Calculated properties

[revPBE] rock-salt TiN (Fm-3m), (110) surface, 8.9 Å film: vacuum work function = 2.63 eV [lab value: TiN (Fm-3m): work function = 4.7 eV]
[GGA-PBE] Zr2CN (R-3m), (10-10) slab, 3.8 Å film: vacuum work function = 2.18 eV
[GGA-PBE] ordered W0.5Mo0.5 (Cmmm), (010) slab, 9.0 Å film: vacuum work function = 4.74 eV
[GGA-PBE] t-platinum dibismuthide, (10-10) slab, 11.6 Å film: vacuum work function = 3.97 eV
[r²SCAN] fluorite-type cobalt disilicide, (111) slab, 18.6 Å film: vacuum work function = 5.24 eV [lab value: CoSi2 (Fm-3m): work function = 4.77 eV (photoemission in ultrahigh vacuum)]
[rev-vdW-DF2] GeSb2Se4, I substituting for Se (site 4 of 4) in a sheet, 1 in 16 (remark: doubtful): vacuum work function = 4.67 eV
[GGA-PBEsol] awaruite (FeNi3), (111) slab, 8.1 Å film: vacuum work function = 5.18 eV
[GGA-PBEsol] In (P63/mmc), (10-10) surface, 8.7 Å film: vacuum work function = 4.09 eV [lab value: In (I4/mmm): work function = 4.09 eV (polycrystal, photoelectric effect)]